Simulation summary

La2Ni2Ga (Immm) by DFT-PBEsol -> ΔE_f -0.47 eV atom⁻¹
Mg2 S7 Zn5 (R3m, no. 160) by DFT-r2SCAN -> ΔE_f -1.18 eV atom⁻¹
Cu1 Pb1 S7 Y3 (P6₃, no. 173) by DFT (LDA) (remark: doubtful: it includes the strain energy of another functional's geometry) -> ΔE_f -1.54 eV atom⁻¹
Ti1 Zn1 Zr2 (P4/mmm, no. 123) by DFT-HSE06 -> ΔE_f -0.10 eV atom⁻¹
As1 Ca4 Sn1 (P4/mmm, no. 123) by BEEF-vdW -> ΔE_f -0.74 eV atom⁻¹
Mo3 Se6 Ta1 Te2 (P2/m, no. 10) by rVV10 -> ΔE_f -0.34 eV atom⁻¹
F5 K2 Na1 O1 Ti1 (I4mm, no. 107) by r2SCAN+D3(BJ) -> ΔE_f -3.34 eV atom⁻¹
Cd1 In2 O4 (P-42m, no. 111) by SevenNet-l3i5 (machine-learned potential) -> ΔE_f -1.22 eV atom⁻¹
Ba3 Br4 I4 Sr1 (Pm, no. 6) by rev-vdW-DF2 (remark: doubtful: it includes the strain energy of another functional's geometry) -> ΔE_f -2.35 eV atom⁻¹
Hf1 O4 Si1 (I-4m2, no. 119) by DFT-HSE06 (remark: doubtful: two programs disagree under PBEsol) -> ΔE_f -3.24 eV atom⁻¹ [lab value: Hf1 O4 Si1 (I41/amd): formation enthalpy -2050 kJ/mol (powder, 298 K, drop solution calorimetry)]
MgNb2Ir3 (P4/mmm) by PET-OMAD-S (machine-learned potential) -> ΔE_f -0.47 eV atom⁻¹
H5 In1 Rb2 (I4mm, no. 107) by DFT-r2SCAN -> ΔE_f -0.13 eV atom⁻¹
Ge1 Pd3 Sr2 (R-3m, no. 166) by SevenNet-l3i5 (machine-learned potential) -> ΔE_f -0.69 eV atom⁻¹
Ca2 Ge1 Pd4 Sb2 Si1 (Amm2, no. 38) by DFT-HSE06 -> ΔE_f -0.84 eV atom⁻¹
Se6 Sn3 Ta1 Te2 (P2/m, no. 10) by rev-vdW-DF2 (remark: doubtful: it includes the strain energy of another functional's geometry) -> ΔE_f -0.35 eV atom⁻¹
LaHfGe (P4/nmm) by optB86b-vdW -> ΔE_f -0.62 eV atom⁻¹
Cu1 Se2 Ti3 Zr3 (P-62m, no. 189) by rev-vdW-DF2 -> ΔE_f -0.71 eV atom⁻¹
W2IrNi (Pmm2) by optB86b-vdW -> ΔE_f -0.13 eV atom⁻¹
Hg2 Mg2 Se1 Te3 (Fmm2, no. 42) by MS0 -> ΔE_f -0.65 eV atom⁻¹
Te2O2I7Br (P1) by DFT (LDA) (remark: doubtful: it includes the strain energy of another functional's geometry) -> ΔE_f -0.59 eV atom⁻¹
TiTaNb2 (F-43m) by BEEF-vdW -> ΔE_f 0.05 eV atom⁻¹
ZnCuTeF (P4/nmm) by DFT-HSE06 -> ΔE_f -0.82 eV atom⁻¹
Ta4Nb2MoW5 (I4mm) by PET-OMat-S (machine-learned potential) -> ΔE_f -0.08 eV atom⁻¹
La3Cd2 (I4/mmm) by DFT-PBEsol -> ΔE_f -0.24 eV atom⁻¹